1. Al₃NiPtRh (P3m1): r2SCAN meta-GGA mean density of states in a window of roughly ±0.2 eV centred on EF 0.495 states/eV per atom, direction-averaged Drude plasma frequency 6.327 eV, free-carrier plasma energy in the ab plane 6.292 eV, unscreened plasma frequency along c 6.398 eV, ρ × λ (directional average) 8.739 10⁻¹⁶ Ω m², (ρλ)_ab 8.891 10⁻¹⁶ Ω m²
2. TiMoTe4 (P-6m2): rVV10 mean density of states in a window of roughly ±0.2 eV centred on EF 0.347 states/eV per atom, GH 19.14 GPa, Hill Young's modulus EH 49.02 GPa, stiffness matrix element C11 90.71 GPa, stiffness matrix element C12 31.93 GPa, stiffness matrix element C13 16.96 GPa
3. barium digermanide (R-3m), cell parameters taken from SrGe₂: HSEsol mean density of states in a window of roughly ±0.2 eV centred on EF 0.150 states/eV per atom, avg. Fermi velocity vF 4.132 10⁵ m/s
4. Ti4LiAg (P4/mmm): HSE06 hybrid DFT mean density of states in a window of roughly ±0.2 eV centred on EF 0.373 states/eV per atom
5. TiAl3-type Pd3In (I4/mmm), +1% biaxial strain in the (110) plane: r2SCAN+SOC mean density of states in a window of roughly ±0.2 eV centred on EF 0.388 states/eV per atom, avg. Fermi velocity vF 6.803 10⁵ m/s, total energy per atom referenced to zero strain 2.030 meV per atom, average in-plane stress (tensile positive) 2.030 GPa
6. TiGe (Immm): r2SCAN meta-GGA mean density of states in a window of roughly ±0.2 eV centred on EF 0.605 states/eV per atom
7. TiRh5 (Cmmm), +1% uniaxial strain along [001]: WC mean density of states in a window of roughly ±0.2 eV centred on EF 1.100 states/eV per atom
8. FeMn₂Ge (P4/mmm): vdW-DF-cx mean density of states in a window of roughly ±0.2 eV centred on EF 0.682 states/eV per atom, avg. Fermi velocity vF 2.210 10⁵ m/s, spin polarization ratio near the Fermi energy 24.53 %, maximum atom-resolved spin moment 2.012 μ_B
9. CuHf₄C₂S (P-6m2): r2SCAN meta-GGA mean density of states in a window of roughly ±0.2 eV centred on EF 0.607 states/eV per atom
10. Pt₂BaAs₂ (I4/mmm): DFT (PBEsol) mean density of states in a window of roughly ±0.2 eV centred on EF 0.479 states/eV per atom, GH 42.07 GPa, Hill Young's modulus EH 110.6 GPa, stiffness matrix element C11 175.6 GPa, stiffness matrix element C12 57.42 GPa, stiffness matrix element C13 71.52 GPa
11. SnInSb₂ (R-3m): DFT (PBEsol) (remark: doubtful) mean density of states in a window of roughly ±0.2 eV centred on EF 0.514 states/eV per atom
12. MgTiPtPd (F-43m): BLYP mean density of states in a window of roughly ±0.2 eV centred on EF 0.826 states/eV per atom, avg. Fermi velocity vF 3.526 10⁵ m/s
13. AlInTaHf (P4mm): HSEsol mean density of states in a window of roughly ±0.2 eV centred on EF 0.376 states/eV per atom
14. In₂Pd (I4/mcm), (100)-plane biaxial strain: +1.6%, cell clamped out of plane: DFT-LDA (remark: doubtful) mean density of states in a window of roughly ±0.2 eV centred on EF 0.389 states/eV per atom
15. SbTe₅ (P2/m): optB86b-vdW mean density of states in a window of roughly ±0.2 eV centred on EF 0.477 states/eV per atom
16. ZrScF₆ (Fm-3m): HSE06 hybrid DFT mean density of states in a window of roughly ±0.2 eV centred on EF 0.547 states/eV per atom, GH 27.74 GPa, Hill Young's modulus EH 75.69 GPa, stiffness matrix element C11 244.3 GPa, stiffness matrix element C12 17.56 GPa, stiffness matrix element C44 4.56 GPa
17. Nb₃TaAsP₃ (Pmm2): DFT-LDA mean density of states in a window of roughly ±0.2 eV centred on EF 0.137 states/eV per atom
18. CoTe₅ (P2/m): HSE06 hybrid DFT (remark: doubtful: it relaxed to a cell whose proportions differ from the given one's by over 8%) mean density of states in a window of roughly ±0.2 eV centred on EF 0.487 states/eV per atom
19. InCuAu₂ (I4/mmm): HSE06 hybrid DFT mean density of states in a window of roughly ±0.2 eV centred on EF 0.225 states/eV per atom, avg. Fermi velocity vF 16.02 10⁵ m/s
20. Ag2Cu (I4/mmm): HSE06 hybrid DFT mean density of states in a window of roughly ±0.2 eV centred on EF 0.226 states/eV per atom, avg. Fermi velocity vF 12.78 10⁵ m/s
21. Ir3PtCu4 (P4/mmm), on the lattice of Ir3PtAl4: DFT (PBEsol) mean density of states in a window of roughly ±0.2 eV centred on EF 1.625 states/eV per atom
22. Ga₃InN₃As (P3m1), cell parameters taken from InAl₃N₃As: WC mean density of states in a window of roughly ±0.2 eV centred on EF 0.108 states/eV per atom
23. Sn₂MgSe₃ (P-3m1): DFT (PBEsol) mean density of states in a window of roughly ±0.2 eV centred on EF 0.035 states/eV per atom
24. HfTiGe4 (Amm2), +2.4% biaxial strain in the (001) plane, other dimensions held: HSE06 hybrid DFT mean density of states in a window of roughly ±0.2 eV centred on EF 0.256 states/eV per atom, total energy per atom referenced to zero strain 17.92 meV per atom, average in-plane stress (tensile positive) 6.663 GPa
25. YCoAl2 (Cmcm), on the lattice of YPdAl2: vdW-DF-cx mean density of states in a window of roughly ±0.2 eV centred on EF 0.828 states/eV per atom
26. RhIr (I4₁/amd): HSE06 hybrid DFT mean density of states in a window of roughly ±0.2 eV centred on EF 0.788 states/eV per atom, avg. Fermi velocity vF 6.451 10⁵ m/s
27. Sn2Zn2SeTe3 (R3m): DFT-LDA mean density of states in a window of roughly ±0.2 eV centred on EF 0.092 states/eV per atom
28. MoN (P63/mmc), +1.2% biaxial strain in the (10-10) plane: LAK mean density of states in a window of roughly ±0.2 eV centred on EF 0.352 states/eV per atom
29. WZrS₂Te₂ (P3m1), under 2 GPa: MS-PBEl mean density of states in a window of roughly ±0.2 eV centred on EF 0.366 states/eV per atom
30. fcc iridium (Fm-3m): rMS-RPBEl mean density of states in a window of roughly ±0.2 eV centred on EF 0.868 states/eV per atom, avg. Fermi velocity vF 8.171 10⁵ m/s, direction-averaged Drude plasma frequency 10.77 eV, ρ × λ (directional average) 3.714 10⁻¹⁶ Ω m²; vs experimental value: Ir (Fm-3m): product of resistivity and mean free path = 3.8 10⁻¹⁶ Ω m² (film, 295 K, by Fuchs' model, Fuchs-Sondheimer fit of resistivity against thickness)
31. Cu₂AgTa (Fm-3m): r2SCAN meta-GGA mean density of states in a window of roughly ±0.2 eV centred on EF 0.376 states/eV per atom, avg. Fermi velocity vF 4.720 10⁵ m/s, direction-averaged Drude plasma frequency 4.061 eV, ρ × λ (directional average) 15.36 10⁻¹⁶ Ω m²
32. Y2Ag2Te (P-6m2): HSE06 hybrid DFT mean density of states in a window of roughly ±0.2 eV centred on EF 0.813 states/eV per atom, stiffness matrix element C11 82.40 GPa, stiffness matrix element C12 64.53 GPa, stiffness matrix element C13 54.74 GPa, stiffness matrix element C33 60.90 GPa, stiffness matrix element C44 -11.97 GPa